Calculated properties

At the GGA-PBEsol level, B2NAs (R3m) shows an average volume per atom of 9.7 Å^3/atom.
According to r²SCAN, Cd2HgMgS4 (Cm) has a computed smallest direct gap of 1.519 eV.
At the GGA-PBE level, C2K2Pt (P-3m1) (remark: without LO-TO splitting) shows a highest Γ-point phonon frequency of 1782 1/cm. In experiments on it, the highest zone-centre phonon is 1840 cm⁻¹ (powder, Raman).
According to GW (G₀W₀@PBE), alpha-quartz germania has a computed band gap of 5.97 eV. Experimentally, it has a band gap of 6.6 eV (hexagonal, quartz type).
According to PET-MAD-S 1.6 (machine-learned potential), Pd2Si (palladium silicide) (Pnnm) (at 10 GPa) has an average volume per atom of 13.8 Å^3/atom. Experiment gives Pd2Si (P-62m) at ambient pressure a volume of 13.94 Å³/atom (diffraction).
According to PBE0, Ag2K3O2Rb3 (Pmmm) (remark: doubtful: it includes the strain energy of another functional's geometry) has a configurational energy (P-4m2 ordering taken as zero) of -2.058 meV atom⁻¹.
At the GGA-PBE level, In2ScAlN4 (Cm) shows an average of the 4 shortest interatomic distances from the Sc site of 2.101 angstrom.
At the GGA-PBEsol level, AlLu2O6Sc (P-6m2) shows a harmonic average of the effective mass of holes over crystal directions of 1.546 mₑ.
According to WC, a 2D slab of BiGeSbTe4 (+1% biaxial strain in its plane) (remark: doubtful: the gap is so narrow that the bands may be inverted) has a CBM effective mass of 0.09 mₑ.
At the PBE+D3(BJ) level, NbSe8W3 (Imm2) shows a computed band gap of 0.00 eV.
According to GGA-PBE, simple cubic tin has an average volume per atom of 30.0 Å^3/atom. Experiment gives Sn (I41/amd) a volume of 27.06 Å³/atom (298 K, diffraction).
At the rev-vdW-DF2 level, 1T-tin diselenide (+3% biaxial strain in the (0001) plane) shows a wavenumber of the lowest-lying optical phonon at the Brillouin zone centre (negative if imaginary) of 121.7 1/cm.